stibnite Sb2S3 (space group Pnma) / r2SCAN / elastic constant C44: 26.5 GPa / elastic constant C66: 6.0 GPa
crocoite (CrO4Pb) / r2SCAN / elastic constant C44: 26.7 GPa / elastic constant C66: 17.7 GPa
CaB6 (calcium boride) (space group Pm-3m) / r2SCAN / elastic constant C44: 46.2 GPa / elastic constant C66: 46.2 GPa
ReB4 (rhenium boride) (space group P63/mmc) / r2SCAN / elastic constant C44: 190 GPa
zircon DyO4V / r2SCAN / elastic constant C44: 49.2 GPa / elastic constant C66: 18.6 GPa; vs experiment: C66 15 GPa
B2HfO5 (space group P21/c) / r2SCAN / elastic constant C44: 160 GPa / elastic constant C66: 137 GPa
cubic HgTe (space group F-43m) / r2SCAN / elastic constant C44: 20.6 GPa / elastic constant C66: 20.6 GPa; vs experiment: C44 20.4 GPa (single crystal, 290 K)